When trigonal InAl5As3Bi3 (P3m1) is calculated with hybrid DFT (HSE06), the computed band gap is 0.21 eV.
We ran DFT (PBEsol) on NiAs-type chromous sulfide (P6_3/mmc) (on the lattice of TiS) and found that its net magnetic moment is 1.31 μB/atom.
When Sr4PbTe5 (I4/mmm) is calculated with TASK, the mean electron effective mass is 0.21 m_e.
We ran DFT (PBEsol) on trigonal Ru4IrCo (P3m1) (-0.8% uniaxial strain along [11-20]) and found that its density of states within about 0.2 eV of the Fermi level is 0.882 states/eV per atom, its spin polarisation near the Fermi level is -3.72 %, its largest spin moment on one atom is 1.243 μB, its energy relative to the unstrained cell is 1.422 meV/atom and its uniaxial stress, positive in tension is -4.302 GPa.
When rhombohedral barium metatitanate is calculated with rigid-ion Morse (force field) (remark: doubtful), the volume is 12.8 Å³/atom. In experiments on it, the volume is 12.84 Å³/atom (diffraction).
We ran DFT (LDA) on monoclinic Ag2Al2S3Te (C2) (remark: doubtful: it includes the strain energy of another functional's geometry) and found that its formation energy is -0.65 eV/atom.
When SrLaCuS3 (Cmcm) (-1.6% uniaxial strain along [010]) is calculated with PET-OMAD-S (machine-learned potential), the energy relative to the unstrained cell is 0.762 meV/atom and the uniaxial stress, positive in tension is -0.670 GPa.
We ran DFT (PBEsol) on monoclinic AgAlGeS4 (C2) (remark: doubtful: it relaxed to a cell whose proportions differ from the given one's by over 8%) and found that its volume is 21.9 Å³/atom.
When monoclinic RbCo3O6 (C2/m) is calculated with DFT (LDA), the density of states within about 0.2 eV of the Fermi level is 0.719 states/eV per atom, the spin polarisation near the Fermi level is -80.33 % and the largest spin moment on one atom is 0.544 μB.
We ran DFT (PBEsol) on rhombohedral Hf2CrMn3 (R-3m) (+2.4% biaxial strain in the (10-10) plane, other dimensions held) (remark: doubtful) and found that its mean distance to the nearest neighbour is 2.599 Å, its shortest distance from Cr to its first shell of neighbours is 2.457 Å and its longest distance from Cr to its first shell of neighbours is 2.472 Å.
We ran MACE-MPA-0 (machine-learned potential) on Au2ZnIn3 (Pn-3m) (on the lattice of Au2Al3Zn) and found that its shear modulus (Hill average) is 12.96 GPa, its Young's modulus (Hill average) is 38.09 GPa, its elastic constant C11 is 230.6 GPa, its elastic constant C12 is 198.8 GPa, its elastic constant C44 is 11.30 GPa and its Poisson's ratio (Hill average) is 0.470.
We ran hybrid DFT (HSE06) on Mn2Ge (P63/mmc) (spins alternating (11-20) planes) and found that its computed band gap is 0.00 eV.